Simulation summary

Compound & Symmetry & Case & expt. & Functional & Remark & Result \\
\hline
RbCuSb$_2$Te$_4$ & Cmcm & - & - & DFT-r2SCAN & - & volume 33.1 Å³/atom \\
zinc metavanadate & C222$_1$ & - & ZnV2O6 (C2): volume = 11.07 Å³/atom (diffraction) & r²SCAN+U & - & volume 24.1 Å³/atom \\
Sr2Fe3NiAs4 & Ccce & - & - & DFT-r2SCAN & - & volume 19.4 Å³/atom \\
K$_4$MnO$_3$I$_2$ & P2$_1$/m & - & - & r²SCAN+rVV10 & - & theoretical density 2.92 g cm⁻³; ΔE vs. competing phases 23 meV/atom; cohesive energy (E$_{coh}$) 3.71 eV per atom \\
half-Heusler ScPdBi & F-43m & - & - & DFT-PBE & - & theoretical density 8.65 g cm⁻³; cohesive energy (E$_{coh}$) 4.28 eV per atom \\
dirubidium telluride & P-1 & - & - & r²SCAN+rVV10 & - & volume 61.4 Å³/atom \\
Co$_3$Ru$_2$Br$_{12}$ (cobalt ruthenium bromide) & P31m & - & - & r²SCAN+U & - & formation energy -0.57 eV per atom \\
WIrAl$_2$ intermetallic & P4/nmm & - & - & DFT-r2SCAN & - & theoretical density 12.30 g cm⁻³; ΔE vs. competing phases 136 meV/atom; cohesive energy (E$_{coh}$) 6.09 eV per atom; electronic DOS g(E$_F$) 0.12 per eV per atom \\
Ni$_4$B$_3$N$_3$ & P3m1 & - & - & DFT-r2SCAN & - & magnetization M 0.29 μB/atom \\
Tl2Mn5Se6 & F222 & - & - & DFT-r2SCAN & - & magnetization M 0.38 μB/atom \\
Cs2ScInF6 & Fm-3m & - & - & DFT-r2SCAN & - & magnetization M 0.00 μB/atom \\
Sr$_2$NbN$_3$ (strontium niobium nitride) & C2/c & - & - & DFT-HSE06 & - & volume 17.6 Å³/atom \\
lithium metaantimonate & R3c & - & - & DFT-HSE06 & - & theoretical minimum direct band gap 3.98 eV; theoretical density 5.77 g cm⁻³ \\
Zr$_2$CoAl$_3$ intermetallic & R-3m & - & - & DFT-r2SCAN & - & theoretical E$_{gap}$ 0.00 eV \\
Cs2HgSnO4 & I-4 & - & - & r²SCAN+rVV10 & - & magnetization M 0.00 μB/atom \\
Mo$_2$MnB$_4$ (molybdenum manganese boride) & Immm & - & - & DFT-r2SCAN & - & theoretical E$_{gap}$ 0.00 eV \\
Pd3TeSe5 & P21 & share: 15 & - & HSE06 with 15% exact exchange & - & HSE06 band gap with 15% exact exchange 0.64 eV \\
TlBrF2 & C2/m & - & - & optB86b-vdW & - & volume 21.7 Å³/atom \\
barium digermanide & Cmmm & - & - & DFT-r2SCAN & - & magnetization M 0.00 μB/atom \\
LiBaAs3P4 & P-1 & - & - & DFT-r2SCAN & - & volume 26.8 Å³/atom \\
BaBiO$_2$Cl & Cmcm & - & band gap = 3.71 eV (powder, UV-vis diffuse reflectance) & QSGW & - & QSGW direct band gap 6.14 eV \\
CsGaCl4 & I41/amd & - & - & DFT-PBE & - & magnetization M 0.00 μB/atom \\
CsRbKSb (cesium rubidium potassium antimonide) & F-43m & - & - & r²SCAN+rVV10 & - & magnetization M 0.00 μB/atom \\
ZnCoF5 & C2/c & - & - & r²SCAN+U & - & formation energy -2.30 eV per atom \\
CuBS$_2$ & I-42d & - & - & r²SCANh & - & volume 14.1 Å³/atom \\
Fe$_4$Br$_2$Cl$_{13}$ & P1 & - & - & r²SCAN+rVV10 & - & magnetization M 0.00 μB/atom \\
EuPtSb (europium platinum antimonide) & Pnma & - & - & DFT-r2SCAN & - & magnetization M 0.00 μB/atom \\
CsTl$_2$CrTe$_3$ (cesium thallium chromium telluride) & P1 & - & - & DFT-r2SCAN & - & theoretical density 6.28 g cm⁻³; ΔE vs. competing phases 33 meV/atom; cohesive energy (E$_{coh}$) 2.75 eV per atom \\
ZrPtSi (zirconium platinum silicide) & P6$_3$mc & - & - & DFT-r2SCAN & - & magnetization M 0.00 μB/atom \\
ZnNi$_2$F$_6$ (zinc nickel fluoride) & P-31m & element: F, temperature: 800, vacancies: 2 & - & PET-OMat, by classical dynamics & an upper limit & base-10 logarithm of the fluorine tracer diffusivity D* (or its upper bound) at 800 K and 2% vacancies on the F sublattice, by MD using a universal MLIP -8.05 cm²/s; log₁₀ σ_F (ionic, 800 K, 2% of F sites vacant, universal-potential MD, value or upper limit) -2.88 S/cm \\
MgAl$_2$P$_2$ (magnesium aluminum phosphide) & P6$_3$/mmc & - & - & DFT-HSE06 & - & theoretical minimum direct band gap 2.19 eV \\
YbOs$_2$Si$_2$ (ytterbium osmium silicide) & I4/mmm & - & - & DFT-r2SCAN & - & compression modulus 163 GPa \\